First-principles data

## KLaZr2O6 (P4/mmm)
GGA-PBE results
modulus of rigidity (Hill average): 82.76 GPa
isotropic Young's modulus in the Voigt–Reuss–Hill (VRH) scheme: 210.8 GPa
elastic constant C11: 285.2 GPa
elastic constant C12: 68.00 GPa
elastic constant C13: 93.81 GPa

## Cu3Zn2 (R-3m)
PET-MAD-S 1.6 (machine-learned potential) results
modulus of rigidity (Hill average): 22.54 GPa
isotropic Young's modulus in the Voigt–Reuss–Hill (VRH) scheme: 63.30 GPa
elastic constant C11: 175.2 GPa
elastic constant C12: 89.73 GPa
elastic constant C13: 70.94 GPa
elastic constant C33: 178.0 GPa

## zinc iodide (P4_2/nmc)
LDA results
modulus of rigidity (Hill average): 9.20 GPa
isotropic Young's modulus in the Voigt–Reuss–Hill (VRH) scheme: 23.60 GPa
elastic constant C11: 52.74 GPa
elastic constant C12: 3.55 GPa
elastic constant C13: 10.96 GPa

## Ge3C (P3m1)
GFN1-xTB (tight binding) results
modulus of rigidity (Hill average): 31.41 GPa
isotropic Young's modulus in the Voigt–Reuss–Hill (VRH) scheme: 84.85 GPa
elastic constant C11: 128.8 GPa
elastic constant C12: 82.63 GPa
elastic constant C13: 57.29 GPa
elastic constant C33: 208.6 GPa

## LuScO2Br2 (P4mm)
PBE+D3(BJ) results
modulus of rigidity (Hill average): 21.20 GPa
isotropic Young's modulus in the Voigt–Reuss–Hill (VRH) scheme: 54.48 GPa
elastic constant C11: 161.9 GPa
elastic constant C12: 41.91 GPa
elastic constant C13: 14.88 GPa

## In3GaAs4 (P3m1)
GGA-PBEsol results
modulus of rigidity (Hill average): 27.57 GPa
isotropic Young's modulus in the Voigt–Reuss–Hill (VRH) scheme: 71.33 GPa
elastic constant C11: 95.73 GPa
elastic constant C12: 42.41 GPa
elastic constant C13: 31.06 GPa
elastic constant C33: 118.2 GPa

## Janus SnSSe (P3m1)
PBE+D3(BJ) results
modulus of rigidity (Hill average): 21.26 GPa
isotropic Young's modulus in the Voigt–Reuss–Hill (VRH) scheme: 53.12 GPa
elastic constant C11: 113.2 GPa
elastic constant C12: 30.75 GPa
elastic constant C13: 15.59 GPa

## ordered AlP0.75Sb0.25 (Amm2)
MACE-MPA-0 (machine-learned potential) results
modulus of rigidity (Hill average): 37.92 GPa
isotropic Young's modulus in the Voigt–Reuss–Hill (VRH) scheme: 98.90 GPa
Voigt-Reuss-Hill Poisson ratio ν_VRH: 0.304
Vickers hardness (empirical model): 5.726 GPa
vL (polycrystal): 6.736 km/s
polycrystalline transverse sound velocity: 3.575 km/s

## NiHgF3 (Pm-3m)
MACE-MPA-0 (machine-learned potential) results
modulus of rigidity (Hill average): 37.42 GPa
isotropic Young's modulus in the Voigt–Reuss–Hill (VRH) scheme: 100.5 GPa
elastic constant C11: 159.9 GPa
elastic constant C12: 79.63 GPa
elastic constant C44: 35.70 GPa
Voigt-Reuss-Hill Poisson ratio ν_VRH: 0.343

## ordered Mg0.2Hg0.8S (R3m)
MACE-MPA-0 (machine-learned potential) results
modulus of rigidity (Hill average): 14.92 GPa
isotropic Young's modulus in the Voigt–Reuss–Hill (VRH) scheme: 40.62 GPa
elastic constant C11: 71.11 GPa
elastic constant C12: 42.92 GPa
elastic constant C13: 32.76 GPa
elastic constant C33: 79.07 GPa

## Ni2HgSn (P-6m2)
PET-OMat-S (machine-learned potential) results
modulus of rigidity (Hill average): 45.21 GPa
isotropic Young's modulus in the Voigt–Reuss–Hill (VRH) scheme: 118.9 GPa
elastic constant C11: 159.2 GPa
elastic constant C12: 85.42 GPa
elastic constant C13: 69.33 GPa
elastic constant C33: 199.3 GPa

## GaAlAsBi (I2_12_12_1), same cell size and shape as GaAlAsSb
r²SCAN results
modulus of rigidity (Hill average): 35.62 GPa
isotropic Young's modulus in the Voigt–Reuss–Hill (VRH) scheme: 91.20 GPa
Voigt-Reuss-Hill Poisson ratio ν_VRH: 0.280
vL (polycrystal): 4.367 km/s
polycrystalline transverse sound velocity: 2.414 km/s

## ordered Ga0.25Al0.75As0.75P0.25 (R3m)
GFN1-xTB (tight binding) results
modulus of rigidity (Hill average): 31.09 GPa
isotropic Young's modulus in the Voigt–Reuss–Hill (VRH) scheme: 80.44 GPa
elastic constant C11: 113.8 GPa
elastic constant C12: 44.59 GPa
elastic constant C13: 36.73 GPa
elastic constant C33: 121.2 GPa

## ordered In0.8Al0.2P0.6Sb0.4 (R3m)
PET-OMat-S (machine-learned potential) results
modulus of rigidity (Hill average): 23.72 GPa
isotropic Young's modulus in the Voigt–Reuss–Hill (VRH) scheme: 61.21 GPa
elastic constant C11: 80.21 GPa
elastic constant C12: 31.20 GPa
elastic constant C13: 29.61 GPa
elastic constant C33: 98.12 GPa

## CsGeCl3 (R3m)
PBEsol+D3 results
remark: doubtful: this method may have relaxed the cell to another structure than the given one
modulus of rigidity (Hill average): 17.66 GPa
isotropic Young's modulus in the Voigt–Reuss–Hill (VRH) scheme: 43.43 GPa
elastic constant C11: 50.03 GPa
elastic constant C12: 14.23 GPa
elastic constant C13: 17.51 GPa

## half-Heusler ScPdSb
PET-OMAD-S (machine-learned potential) results
modulus of rigidity (Hill average): 44.13 GPa
isotropic Young's modulus in the Voigt–Reuss–Hill (VRH) scheme: 115.6 GPa
elastic constant C11: 145.9 GPa
elastic constant C12: 78.76 GPa
elastic constant C44: 52.99 GPa
Voigt-Reuss-Hill Poisson ratio ν_VRH: 0.310

## ErHf2Zr (Pmm2)
PET-OMat-S (machine-learned potential) results
modulus of rigidity (Hill average): 56.49 GPa
isotropic Young's modulus in the Voigt–Reuss–Hill (VRH) scheme: 137.7 GPa
Voigt-Reuss-Hill Poisson ratio ν_VRH: 0.219
vL (polycrystal): 3.853 km/s
polycrystalline transverse sound velocity: 2.311 km/s
elastic Debye temperature θD: 263.3 K

## In4N3P (P-43m)
GGA-PBEsol results
modulus of rigidity (Hill average): 41.78 GPa
isotropic Young's modulus in the Voigt–Reuss–Hill (VRH) scheme: 111.2 GPa
elastic constant C11: 144.6 GPa
elastic constant C12: 92.50 GPa
elastic constant C44: 57.35 GPa
Voigt-Reuss-Hill Poisson ratio ν_VRH: 0.331

## Sr2ZrRuO6 (C2/m)
MACE-MPA-0 (machine-learned potential) results
modulus of rigidity (Hill average): 54.26 GPa
isotropic Young's modulus in the Voigt–Reuss–Hill (VRH) scheme: 145.7 GPa
Voigt-Reuss-Hill Poisson ratio ν_VRH: 0.342
vL (polycrystal): 6.293 km/s
polycrystalline transverse sound velocity: 3.083 km/s
elastic Debye temperature θD: 433.1 K

## ordered Mg0.5Zn0.5Se (P3m1)
MACE-MPA-0 (machine-learned potential) results
modulus of rigidity (Hill average): 20.26 GPa
isotropic Young's modulus in the Voigt–Reuss–Hill (VRH) scheme: 53.58 GPa
elastic constant C11: 79.62 GPa
elastic constant C12: 39.74 GPa
elastic constant C13: 30.79 GPa
elastic constant C33: 90.63 GPa

## AlBNSb (P-6m2)
PBE+D3(BJ) results
modulus of rigidity (Hill average): 31.52 GPa
isotropic Young's modulus in the Voigt–Reuss–Hill (VRH) scheme: 82.20 GPa
elastic constant C11: 306.9 GPa
elastic constant C12: 134.0 GPa
elastic constant C13: 6.86 GPa
elastic constant C33: 38.38 GPa

## V5HfCN5 (P3m1)
PET-OMAD-S (machine-learned potential) results
modulus of rigidity (Hill average): 153.0 GPa
isotropic Young's modulus in the Voigt–Reuss–Hill (VRH) scheme: 390.2 GPa
elastic constant C11: 475.9 GPa
elastic constant C12: 204.5 GPa
elastic constant C13: 190.6 GPa
elastic constant C33: 481.8 GPa

## Fe5Co2Ni3 (P2/m)
MEAM (force field) results
modulus of rigidity (Hill average): 50.92 GPa
isotropic Young's modulus in the Voigt–Reuss–Hill (VRH) scheme: 140.9 GPa
Voigt-Reuss-Hill Poisson ratio ν_VRH: 0.384
vL (polycrystal): 5.705 km/s
polycrystalline transverse sound velocity: 2.479 km/s
elastic Debye temperature θD: 369.4 K

## Hg2ZnSSe2 (Cm)
MACE-MPA-0 (machine-learned potential) results
modulus of rigidity (Hill average): 16.04 GPa
isotropic Young's modulus in the Voigt–Reuss–Hill (VRH) scheme: 43.21 GPa
Voigt-Reuss-Hill Poisson ratio ν_VRH: 0.347
vL (polycrystal): 3.190 km/s
polycrystalline transverse sound velocity: 1.545 km/s
elastic Debye temperature θD: 172.2 K

## wurtzite cadmium telluride
Stillinger-Weber (force field) results
modulus of rigidity (Hill average): 19.94 GPa
isotropic Young's modulus in the Voigt–Reuss–Hill (VRH) scheme: 51.74 GPa
elastic constant C11: 70.51 GPa
elastic constant C12: 30.29 GPa
elastic constant C13: 26.90 GPa
elastic constant C33: 74.01 GPa
expt.: CdTe (F-43m): shear modulus = 14 GPa (polycrystal, 298 K); CdTe (cubic, F-43m): Young's modulus = 36.52 GPa

## LiBiO2 (R-3m)
SevenNet-l3i5+D3(BJ) (machine-learned potential) results
remark: doubtful: the cell is unstable against strain in DFT
modulus of rigidity (Hill average): 21.79 GPa
isotropic Young's modulus in the Voigt–Reuss–Hill (VRH) scheme: 60.06 GPa
elastic constant C11: 154.1 GPa
elastic constant C12: 85.48 GPa
elastic constant C13: 46.90 GPa
elastic constant C33: 102.8 GPa

## ordered W0.5Mo0.5Te2 (P-6m2)
PBE+D3(BJ) results
modulus of rigidity (Hill average): 40.77 GPa
isotropic Young's modulus in the Voigt–Reuss–Hill (VRH) scheme: 95.52 GPa
elastic constant C11: 138.8 GPa
elastic constant C12: 26.91 GPa
elastic constant C13: 15.39 GPa

## ordered AlP0.75As0.25 (P-4m2)
PET-OMat-S+D3(BJ) (machine-learned potential) results
modulus of rigidity (Hill average): 44.33 GPa
isotropic Young's modulus in the Voigt–Reuss–Hill (VRH) scheme: 113.1 GPa
elastic constant C11: 152.7 GPa
elastic constant C12: 35.01 GPa
elastic constant C13: 64.21 GPa
elastic constant C33: 123.2 GPa

## ordered Cd0.5Zn0.5SnO3 (R3)
MACE-MPA-0+D3(BJ) (machine-learned potential) results
modulus of rigidity (Hill average): 43.13 GPa
isotropic Young's modulus in the Voigt–Reuss–Hill (VRH) scheme: 117.6 GPa
elastic constant C11: 264.0 GPa
elastic constant C12: 136.1 GPa
elastic constant C13: 87.36 GPa
elastic constant C33: 179.8 GPa

## ordered Hg0.8Cd0.2Se0.2Te0.8 (I-4)
SevenNet-l3i5 (machine-learned potential) results
modulus of rigidity (Hill average): 11.95 GPa
isotropic Young's modulus in the Voigt–Reuss–Hill (VRH) scheme: 32.19 GPa
elastic constant C11: 47.65 GPa
elastic constant C12: 26.34 GPa
elastic constant C13: 30.76 GPa
elastic constant C33: 44.26 GPa

## TaNb2CP2 (Cm)
SevenNet-l3i5 (machine-learned potential) results
modulus of rigidity (Hill average): 96.22 GPa
isotropic Young's modulus in the Voigt–Reuss–Hill (VRH) scheme: 252.6 GPa
Voigt-Reuss-Hill Poisson ratio ν_VRH: 0.313
vL (polycrystal): 6.524 km/s
polycrystalline transverse sound velocity: 3.406 km/s
elastic Debye temperature θD: 463.1 K

## gamma-copper(I) chloride
GFN1-xTB (tight binding) results
modulus of rigidity (Hill average): 12.60 GPa
isotropic Young's modulus in the Voigt–Reuss–Hill (VRH) scheme: 35.32 GPa
elastic constant C11: 69.52 GPa
elastic constant C12: 54.81 GPa
elastic constant C44: 18.07 GPa
expt.: shear modulus = 8.9 GPa, Young's modulus = 24.8 GPa, C11 = 47 GPa (sphalerite, 300 K), C12 = 36.3 GPa (single crystal, 300 K), C44 = 14.5 GPa (cubic)